DFT results

GaAl2N3 (Immm) by HSE06 hybrid DFT => calculated lowest direct bandgap 4.276 eV [expt.: GaAl2N3 (alloy, P63mc): band gap 4.87 eV (film, optical transmittance and reflectance)]
La4Pt4SbAs3 (Imm2) by HSE06 hybrid DFT => average volume per atom 23 Å³ per atom
Cd3HgS4 (Cmmm) by r2SCAN meta-GGA (remark: without LO-TO splitting) => highest optical phonon frequency at Γ 275 cm⁻¹
Sc2MoAl5 (I4mm) by DFT (PBEsol) => near-Fermi-level density of states (DOS, window half-width ≈ 0.2 eV) 0.481 states/eV per atom
Si5C (I-4m2), (001) in-plane biaxial strain of +2.25% by DFT (PBEsol) => near-Fermi-level density of states (DOS, window half-width ≈ 0.2 eV) 0.055 states/eV per atom, E(ε) − E(0) 9.825 meV atom⁻¹, average in-plane normal stress (+ tensile, − compressive) 4.228 GPa
CaScAs (P4/nmm) by DFT (PBEsol) (remark: doubtful) => bulk resistivity at room temperature 89 micro-ohm cm
InAg4Sn (C2/m) by DFT (PBEsol) => heat of formation 0.0 eV per atom
RhIn2 (Cmc2_1) by DFT (PBEsol) => calculated VBM–CBM gap 0.0 eV
Hg4CdSeTe4 (R3m), strained +3.6% in shear between [11-20] and [0001] by Stillinger-Weber (force field) => lowest Γ-point phonon frequency excluding acoustic modes (imaginary reported as negative) 23.14 cm⁻¹
Al2SnSi3O11 (P1) by optB88-vdW => calculated VBM–CBM gap 2.1 eV
NaZnAs (P-6m2) by DFT-LDA => near-Fermi-level density of states (DOS, window half-width ≈ 0.2 eV) 0.029 states/eV per atom
Rh3In (Pm-3m), on the lattice of Pt3In by r2SCAN meta-GGA => lowest Γ-point phonon frequency excluding acoustic modes (imaginary reported as negative) 92.83 cm⁻¹, electron-phonon coupling constant λ 0.734, conduction-electron mean free path at 300 K 3.000 nm
NiAu4Cu (P4/mmm) by r²SCAN+rVV10 => average volume per atom 15 Å³ per atom
V2Ir3In (P4/mmm) by MACE-MPA-0 (machine-learned potential) (remark: without LO-TO splitting) => highest optical phonon frequency at Γ 267 cm⁻¹
Zr2HgN (Cmcm), same cell size and shape as Zr2ZnN by HISS => calculated VBM–CBM gap 0.0 eV
Mg2SiO4 (Fd-3m), -3% uniaxial strain along [111] by DFT (PBEsol) => lowest Γ-point phonon frequency excluding acoustic modes (imaginary reported as negative) 201.3 cm⁻¹, average lattice thermal conductivity at 300 K 35.42 W/m-K, lattice contribution to the thermal conductivity normal to the c axis at 300 K 34.74 W/m-K, c-axis lattice thermal conductivity at 300 K 36.80 W/m-K, isotropic average of the lattice thermal conductivity tensor at 300 K in the absence of isotopic disorder 36.56 W/m-K [expt.: unstrained Mg2SiO4 (Pnma): thermal conductivity 0.034 W/(cm K), or 3.4 W/(m K) (ceramic, 298 K, sintered, bulk density 2.8 g/cm3); unstrained Mg2SiO4 (forsterite, Pnma): thermal conductivity 5.03 W/(m K) (293 K), thermal conductivity 3 W/(m K) (ceramic, 298 K)]
CsAuF6 (R-3m), +0.5% biaxial strain in the (0001) plane by SCAN+rVV10 => average volume per atom 18 Å³ per atom
LaZn2Al2 (I4/mmm) by PBEsol+U+SOC => calculated VBM–CBM gap 0.0 eV
NaLiAl2O4 (R-3m), superlattice, 1/1 stacking by G0W0+BSE => lowest direct exciton binding energy 0.879 eV, optical gap (lowest bright exciton) 7.746 eV, refractive index n at 589 nm with electron-hole interaction 1.746
Pb2Sn4Se5Te (P3m1) by rev-vdW-DF2 (remark: doubtful: it includes the strain energy of another functional's geometry) => heat of formation -0.5 eV per atom
NbVFe (Imma), (010) in-plane biaxial strain of +1.2% by PET-OMat-S (machine-learned potential) => E(ε) − E(0) 3.087 meV atom⁻¹, average in-plane normal stress (+ tensile, − compressive) 2.832 GPa
Ir2PtZn4 (Cmmm) by DFT (PBEsol) => Debye temperature derived from elastic moduli 305.4 K
Sr2Zn3 (P-3m1) by DFT (PBEsol) => compression modulus 29 GPa
B2CS (I-42d) by mTASK => hole effective mass (harmonic mean over directions) 0.306 m_0